Formula & Space group & System & Functional & Result & measured \\
\hline
BaSrTi2O6 & Cm, No. 8 & - & PBEsol & formation energy per atom -3.24 eV/atom & - \\
PtAu4 & Immm, No. 71 & - & PBEsol & ρ_calc 19.71 g/cm³; avg. NN distance rNN 2.832 Å; a-axis lattice constant 2.893 Å; lattice parameter b 4.000 Å; c-axis length 14.32 Å; mean distance between the gold site and the 12 closest atoms 2.864 Å & - \\
Mg3Zn2O5 & I4/mmm & at 20 GPa & vdW-DF-cx & average volume per atom 8.8 Å³/atom & - \\
CdZnGa4O8 & F-43m, No. 216 & - & optB88-vdW & calculated Eg 1.82 eV & - \\
Hf2Zr3N5 & C2/m, No. 12 & biaxial ε∥ = -2.4%, (010) plane & PBEsol & DOS within ~0.2 eV of EF 0.306 states/eV per atom; strain energy per atom 23.56 meV/atom; ⟨σ∥⟩ (tension positive) -13.95 GPa & - \\
TaSnS2Se2 & - & two-dimensional crystal & revPBE & DOS within ~0.2 eV of EF 0.399 states/eV per atom & - \\
PbSnS2 & R-3m, No. 166 & - & PBE & formation energy per atom -0.53 eV/atom & - \\
AgCd2AlS4 & Pmn2_1, No. 31 & biaxial ε∥ = +2%, (001) plane & HSE06@PBE & calculated Eg (direct) 2.590 eV & - \\
CaC2-type BaO2 & - & - & r²SCAN & conduction-band effective mass 0.57 m_0 & - \\
In4Ga4P5As3 & Cm, No. 8 & - & SevenNet-l3i5 (machine-learned potential) & compression modulus 59 GPa & - \\
TiTe2 & - & two-dimensional crystal, biaxial in-plane strain ε = +2.4% & LDA & work function 5.12 eV & - \\
TiNiGe & F-43m & on the lattice of TiNiSn & PBEsol & maximum site-projected spin moment 0.000 μ_B; Poisson's ratio (Voigt–Reuss–Hill average) 0.181; longitudinal sound speed in the polycrystalline material 5.226 km s⁻¹; transverse wave speed cT in a polycrystalline solid 3.261 km s⁻¹; Debye temperature ΘD from the average sound velocity 417.3 K & - \\
L10 VIr & P4/mmm, No. 123 & biaxial ε∥ = +0.75%, (001) plane & PBE & DOS within ~0.2 eV of EF 1.124 states/eV per atom; Fermi velocity averaged over the Fermi surface 4.135 10⁵ m/s; strain energy per atom 1.935 meV/atom; ⟨σ∥⟩ (tension positive) 2.457 GPa & - \\
Mn5Si3 & P6_3/mcm, No. 193 & +1% uniaxial strain parallel to [11-20] & PBEsol & average volume per atom 11.0 Å³/atom & unstrained Mn5Si3 (P63/mcm): volume 12.44 Å³/atom (diffraction) \\
KFeS2 & C2/c, No. 15 & - & PBEsol & mean distance between the sulfur site and the 2 closest atoms 2.171 Å & - \\
In3GaS6 & R3, No. 146 & biaxial ε∥ = -1.5%, (0001) plane & r²SCAN & average volume per atom 20.9 Å³/atom & - \\